Simulation summary

crystal & symmetry & method & computed electronic band gap [eV] & observed \\
\hline
TeO$_2$ (tellurium(IV) oxide) & P3$_1$21 & HSE06 & 3.7 & TeO2 (P41212): optical gap = 3.69 eV (from a Tauc plot for an indirect gap, at room temperature, by diffuse reflectance, on a powder) \\
Au$_2$SO$_4$ (aurous sulfate) & C222 & HSE06 & 2.1 & - \\
BaAuP & P213 & HSE06 & 1.1 & - \\
CsYBeSe$_3$ & Cmcm & HSE06 & 2.9 & - \\
MgIBr & P3m1 & rev-vdW-DF2 & 3.1 & - \\
Pb$_4$Al$_2$O$_7$ & P$\bar{3}$m1 & G0W0 with spin-orbit coupling & 3.7 & - \\
PbZnTe$_2$ & P3m1 & HSE06 & 1.3 & - \\
NaNiSb$_2$ & P$\bar{3}$m1 & PBEsol & 0.0 & - \\